Calculated properties

Within r²SCAN+rVV10, CoGeO2 (Cm) (lattice parameters set to MnGeO2 values) is found to have a mean distance to the nearest neighbour of 1.914 Å and a mean distance from the Co site to its 4 nearest neighbours of 2.054 Å. CF5NS2 (P-1) (at 6 GPa) was studied in optPBE-vdW, where its calculated smallest direct gap equals 3.189 eV. Within HSE, HgPbZn2S3Se (Cm) (on the lattice of CdHgZn2S3Se) is found to have a mean distance to the nearest neighbour of 2.388 Å and a mean distance from the Pb site to its 4 nearest neighbours of 2.719 Å. potassium hexabromoplatinate (P4/mnc) (+2.25% biaxial (001) strain at constant perpendicular cell length) was studied in GGA-PBEsol (remark: doubtful), where its hole mass (harmonic mean over directions) equals 1.184 m_e. Within EV93, wurtzite GaP (P63mc) (+3% shear strain between [1-100] and [0001]) is found to have a calculated smallest direct gap of 1.740 eV. Experiment gives GaP (P63mc) a band gap of 2.19 eV (nanostructure, film, 10 K, photoluminescence excitation). Within SevenNet-0 (machine-learned potential), Ni2In3 (P-3m1) (uniaxial strain ε = -1.5% along [11-20]) is found to have a volume of 18 Å³/atom. When unstrained Ni2In3 (P-3m1) is measured, the volume is 17.65 Å³/atom (diffraction). V4S5Se2Te (P3m1) was studied in r²SCAN+D3(BJ), where its net moment equals 0.3 μB/atom. Within GGA-PBEsol, MgCu2HfTe4 (I-42m) is found to have an elastic Debye temperature of 149.1 K. Mn2FePd6 (Fmmm) (shear strain of +3% between the [100] and [010] directions) was studied in WC (remark: not the ground state), where its calculated band gap equals 0.0 eV. Within HSE, MgBeMn2Te4 (Cm) (+4.5% uniaxial strain along [010]) is found to have a net moment of 0.0 μB/atom. K2HgSiSe4 (I-42m) (lattice parameters set to K2HgGeSe4 values) was studied in DFT-LDA (remark: doubtful), where its mean electron mass equals 0.46 m_e. ZrTlAl2 (P4/mmm) was studied in HSEsol+SOC, where its density of states within about 0.2 eV of the Fermi level equals 0.453 states/eV per atom, its shear modulus (Hill average) equals 32.34 GPa, its Young's modulus (Hill average) equals 87.55 GPa, its elastic constant C11 equals 133.8 GPa, its elastic constant C12 equals 116.8 GPa and its elastic constant C13 equals 60.09 GPa. Within MS2, LiTiHf2O6 (I4/m) (remark: doubtful: it includes the strain energy of another functional's geometry) is found to have an energy of formation of -2.8 eV/atom. Within HISS, ZrNbMo2Cr4C4 (I4mm) (at 5 GPa) is found to have a volume of 11 Å³/atom. Lu2GeBr2 (P-3m1) was studied in PET-OMAD-S+D3(BJ) (machine-learned potential), where its bulk modulus equals 31 GPa. Within r²SCAN, HfZr2Cu (P4/mmm) is found to have an energy of formation of -0.1 eV/atom.